DFT results

formula & space group & case & method & remark & result & measured \\
\hline
Ti$_2$Sr$_2$Sb$_2$OF$_2$ & I4/mmm, No. 139 & under biaxial strain of +1.5% in the (001) plane & DFT-PBEsol & - & density of states within about 0.2 eV of the Fermi level 0.406 states/eV per atom; energy relative to the unstrained cell 4.184 meV/atom; mean in-plane stress, positive in tension 2.262 GPa & - \\
Ti3S4Te2 & P-3m1 & -2.25% biaxial strain in the (0001) plane & rev-vdW-DF2 & - & volume 21 Å³ per atom & - \\
rhombohedral lanthanum gallium oxide & - & at 1.5 GPa & DFT-HSE06 & - & calculated smallest direct gap 5.718 eV & LaGaO3 (orthorhombic perovskite, Pnma) at ambient pressure: band gap = 4.4 eV \\
ordered Cd$_{0.2}$Hg$_{0.8}$Te & I-4, No. 82 & - & DFT-PBEsol & - & lowest optical phonon at the zone centre (negative if imaginary) 25.37 cm⁻¹ & - \\
carbon dioxide phase III & - & - & DFT (LDA) & - & volume 12 Å³ per atom & CO2 (Pa-3): volume = 14.82 Å³/atom (150 K, diffraction) \\
rock-salt ScN & Fm-3m & +1% biaxial strain in the (001) plane & DFT-PBEsol & - & density of states within about 0.2 eV of the Fermi level 0.030 states/eV per atom; energy relative to the unstrained cell 3.045 meV/atom; mean in-plane stress, positive in tension 4.497 GPa & - \\
CuOI & Pna2$_1$, No. 33 & - & DFT-r2SCAN & doubtful: the gap is so narrow that the bands may be crossed or inverted & calculated smallest direct gap 0.162 eV & - \\
Sr2HfPtO6 & Fm-3m & - & DFT-r2SCAN & - & onset of strong absorption (10 per μm) 4.122 eV; reflectance at 589 nm 16.09 %; refractive index at 589 nm 2.340; extinction coefficient at 589 nm 0.000; refractive index at 193 nm 2.466; extinction coefficient at 193 nm 1.258 & - \\
Ga$_2$Co$_2$S$_5$ & P6$_3$/mmc, No. 194 & - & rev-vdW-DF2 & - & magnetic moment 0.2 μB per atom & - \\
C$_4$H$_3$BrN$_2$ & P2$_1$/c, No. 14 & at 6 GPa & r²SCAN+D3(BJ) & - & longest distance from N to its first shell of neighbours 1.331 Å; change in volume -20.65 % & - \\
molybdenum monoarsenide & Cmcm, No. 63 & - & mBEEF & doubtful: it includes the strain energy of another functional's geometry & formation energy -0.2 eV per atom & - \\
CuAgK$_2$Te$_2$ & P-6m2, No. 187 & - & DFT-PBEsol & - & elastic Debye temperature 205.7 K & - \\